{"formula": "Si4Ge3C", "sg": "P-43m, No. 215", "xc": "PET-OMat-S (machine-learned potential)", "shear modulus (Hill average) [GPa]": 50.61, "Young's modulus (Hill average) [GPa]": 128.1, "energy of mixing from SiGe and SiC in the F-43m structure [meV/atom]": 251.9, "Poisson's ratio (Hill average)": 0.266, "Vickers hardness (empirical estimate) [GPa]": 7.642, "longitudinal speed of sound in a polycrystal [km/s]": 6.415}
{"formula": "TiZrSnSiO8", "sg": "P-1", "xc": "rigid-ion Morse (force field)", "shear modulus (Hill average) [GPa]": 122.2, "Young's modulus (Hill average) [GPa]": 315.5, "highest zone-centre vibration of the computed cell [cm⁻¹]": 930.9, "Poisson's ratio (Hill average)": 0.291, "longitudinal speed of sound in a polycrystal [km/s]": 8.855, "transverse speed of sound in a polycrystal [km/s]": 4.808}
{"formula": "Pb2Si4C5Ge", "sg": "Pm, No. 6", "xc": "PET-MAD-S 1.6 (machine-learned potential)", "shear modulus (Hill average) [GPa]": 83.27, "Young's modulus (Hill average) [GPa]": 207.2, "highest zone-centre vibration of the computed cell [cm⁻¹]": 853.5, "Poisson's ratio (Hill average)": 0.244, "longitudinal speed of sound in a polycrystal [km/s]": 6.225, "transverse speed of sound in a polycrystal [km/s]": 3.623}
{"formula": "FePt2Ni3", "sg": "P4/mmm, No. 123", "xc": "PET-OMat-S (machine-learned potential)", "shear modulus (Hill average) [GPa]": 74.81, "Young's modulus (Hill average) [GPa]": 199.9, "elastic constant C11 [GPa]": 323.6, "elastic constant C12 [GPa]": 124.8, "elastic constant C13 [GPa]": 174.2, "elastic constant C33 [GPa]": 238.7}
{"formula": "AuCuSn2", "sg": "Pnnm, No. 58", "xc": "PET-MAD-S 1.6 (machine-learned potential)", "shear modulus (Hill average) [GPa]": 23.55, "Young's modulus (Hill average) [GPa]": 64.47}
{"formula": "GaAl5P3As3", "sg": "P3m1, No. 156", "xc": "GFN1-xTB (tight binding)", "shear modulus (Hill average) [GPa]": 33.05, "Young's modulus (Hill average) [GPa]": 85.20, "elastic constant C11 [GPa]": 119.7, "elastic constant C12 [GPa]": 45.01, "elastic constant C13 [GPa]": 37.04, "elastic constant C33 [GPa]": 128.1}
{"formula": "YSiGeTaO8", "sg": "I-4m2, No. 119", "xc": "MACE-MPA-0 (machine-learned potential)", "shear modulus (Hill average) [GPa]": 69.84, "Young's modulus (Hill average) [GPa]": 185.4, "elastic constant C11 [GPa]": 302.4, "elastic constant C12 [GPa]": 65.59, "elastic constant C13 [GPa]": 118.7, "elastic constant C33 [GPa]": 454.6}
{"formula": "ZnCdSe2O6", "sg": "P21/c, No. 14", "xc": "SevenNet-0 (machine-learned potential)", "shear modulus (Hill average) [GPa]": 24.97, "Young's modulus (Hill average) [GPa]": 67.17, "highest zone-centre vibration of the computed cell [cm⁻¹]": 725.6, "energy of mixing from CdSeO3 and ZnSeO3 in the Pnma structure [meV/atom]": 0.169, "Poisson's ratio (Hill average)": 0.345, "longitudinal speed of sound in a polycrystal [km/s]": 4.408}
{"formula": "W3MoSe3S3Te2", "sg": "Pm, No. 6", "xc": "PET-OMat-S+D3(BJ) (machine-learned potential)", "shear modulus (Hill average) [GPa]": 32.57, "Young's modulus (Hill average) [GPa]": 81.21, "highest zone-centre vibration of the computed cell [cm⁻¹]": 420.0, "energy of mixing from W3MoS6Te2 and W3MoSe6Te2 in the Pm structure [meV/atom]": 12.34, "Poisson's ratio (Hill average)": 0.247}
{"formula": "CsNiCl3", "sg": "P63/mmc, No. 194", "experiment": "C11 = 37.7 GPa (295 K, Brillouin scattering), C13 = 10 GPa (295 K, ultrasonic phase comparison), C33 = 56.2 GPa (295 K, Brillouin scattering)", "xc": "PET-OMat-S (machine-learned potential)", "shear modulus (Hill average) [GPa]": 6.44, "Young's modulus (Hill average) [GPa]": 17.03, "elastic constant C11 [GPa]": 26.69, "elastic constant C12 [GPa]": 9.44, "elastic constant C13 [GPa]": 6.64, "elastic constant C33 [GPa]": 48.47}
{"formula": "Cd5SSe2Te2", "sg": "R3m, No. 160", "xc": "PET-OMAD-S+D3(BJ) (machine-learned potential)", "shear modulus (Hill average) [GPa]": 13.33, "Young's modulus (Hill average) [GPa]": 36.83, "elastic constant C11 [GPa]": 75.01, "elastic constant C12 [GPa]": 42.10, "elastic constant C13 [GPa]": 37.66, "elastic constant C33 [GPa]": 82.07}
{"formula": "HgZn2SeTe2", "sg": "Imm2, No. 44", "xc": "DFT (PBEsol)", "shear modulus (Hill average) [GPa]": 20.31, "Young's modulus (Hill average) [GPa]": 53.78}
{"formula": "Co2Ni2HfZrSi4", "sg": "C222, No. 21", "xc": "MACE-MPA-0 (machine-learned potential)", "shear modulus (Hill average) [GPa]": 89.98, "Young's modulus (Hill average) [GPa]": 230.3, "highest zone-centre vibration of the computed cell [cm⁻¹]": 464.3, "energy of mixing from Co4HfZrSi4 and Ni4HfZrSi4 in the Cmmm structure [meV/atom]": 11.20, "Poisson's ratio (Hill average)": 0.280, "longitudinal speed of sound in a polycrystal [km/s]": 6.250}
{"formula": "BiGaO3", "sg": "R32, No. 155", "xc": "MACE-MPA-0+D3(BJ) (machine-learned potential)", "shear modulus (Hill average) [GPa]": 40.87, "Young's modulus (Hill average) [GPa]": 112.3, "elastic constant C11 [GPa]": 243.4, "elastic constant C12 [GPa]": 137.8, "elastic constant C13 [GPa]": 112.2, "elastic constant C33 [GPa]": 164.9}
{"formula": "RuNiCu", "sg": "I4mm, No. 107", "xc": "MACE-MPA-0 (machine-learned potential)", "shear modulus (Hill average) [GPa]": 81.81, "Young's modulus (Hill average) [GPa]": 215.1, "elastic constant C11 [GPa]": 291.6, "elastic constant C12 [GPa]": 131.7, "elastic constant C13 [GPa]": 159.0, "elastic constant C33 [GPa]": 254.9}
{"formula": "Cs4IBr3", "sg": "Pm-3m", "xc": "DFT (PBEsol)", "shear modulus (Hill average) [GPa]": 5.31, "Young's modulus (Hill average) [GPa]": 13.83, "energy of mixing from CsI and CsBr in the Fm-3m structure [meV/atom]": 12.35, "Poisson's ratio (Hill average)": 0.303, "longitudinal speed of sound in a polycrystal [km/s]": 2.227, "transverse speed of sound in a polycrystal [km/s]": 1.185}
{"formula": "Ga3AlN2P2", "sg": "Cm, No. 8", "xc": "DFT (PBEsol)", "shear modulus (Hill average) [GPa]": 67.19, "Young's modulus (Hill average) [GPa]": 169.9, "Poisson's ratio (Hill average)": 0.264, "Vickers hardness (empirical estimate) [GPa]": 10.14, "longitudinal speed of sound in a polycrystal [km/s]": 6.868}
{"formula": "cubic CaTiO3", "experiment": "CaTiO3 (perovskite, Pnma): shear modulus = 104 GPa (isotropic aggregate), Poisson's ratio = 0.25", "xc": "rigid-ion Morse (force field)", "shear modulus (Hill average) [GPa]": 105.1, "Young's modulus (Hill average) [GPa]": 263.4, "elastic constant C11 [GPa]": 290.4, "elastic constant C12 [GPa]": 121.8, "elastic constant C44 [GPa]": 121.7, "Poisson's ratio (Hill average)": 0.253}
{"formula": "SiGeN2O", "sg": "P21", "xc": "DFT (r2SCAN)", "shear modulus (Hill average) [GPa]": 81.69, "Young's modulus (Hill average) [GPa]": 193.9, "energy of mixing from Si2N2O and Ge2N2O in the Cmc21 structure [meV/atom]": 2.644}
{"formula": "Mg6P3Br2Cl", "sg": "R32, No. 155", "xc": "PET-OMAD-S+D3(BJ) (machine-learned potential)", "shear modulus (Hill average) [GPa]": 16.72, "Young's modulus (Hill average) [GPa]": 45.33, "highest zone-centre vibration of the computed cell [cm⁻¹]": 315.9, "energy of mixing from Mg2PCl and Mg2PBr in the P-6m2 structure [meV/atom]": -0.252, "Poisson's ratio (Hill average)": 0.356}
{"formula": "Sc4AlN5", "sg": "I4/m, No. 87", "xc": "DFT (PBEsol)", "shear modulus (Hill average) [GPa]": 162.9, "Young's modulus (Hill average) [GPa]": 392.4, "elastic constant C11 [GPa]": 428.7, "elastic constant C12 [GPa]": 122.7, "elastic constant C13 [GPa]": 118.1}
{"formula": "InGa5P3As3", "sg": "P31m, No. 157", "xc": "PET-OMat-S (machine-learned potential)", "shear modulus (Hill average) [GPa]": 37.94, "Young's modulus (Hill average) [GPa]": 94.64, "highest zone-centre vibration of the computed cell [cm⁻¹]": 329.5, "energy of mixing from In2PAs and Ga2PAs in the P3m1 structure [meV/atom]": 14.66, "Poisson's ratio (Hill average)": 0.247, "Vickers hardness (empirical estimate) [GPa]": 5.730}
{"formula": "CoIr2Al3", "sg": "P-3m1, No. 164", "xc": "MACE-MPA-0 (machine-learned potential)", "shear modulus (Hill average) [GPa]": 103.7, "Young's modulus (Hill average) [GPa]": 269.9, "highest zone-centre vibration of the computed cell [cm⁻¹]": 328.6, "energy of mixing from CoAl and IrAl in the Pm-3m structure [meV/atom]": 8.072, "Poisson's ratio (Hill average)": 0.302, "longitudinal speed of sound in a polycrystal [km/s]": 5.754}
{"formula": "Sn2GeSeTe2", "sg": "P3m1, No. 156", "xc": "PET-MAD-S 1.6 (machine-learned potential)", "shear modulus (Hill average) [GPa]": 18.16, "Young's modulus (Hill average) [GPa]": 44.69, "elastic constant C11 [GPa]": 66.92, "elastic constant C12 [GPa]": 16.26, "elastic constant C13 [GPa]": 20.01, "elastic constant C33 [GPa]": 26.39}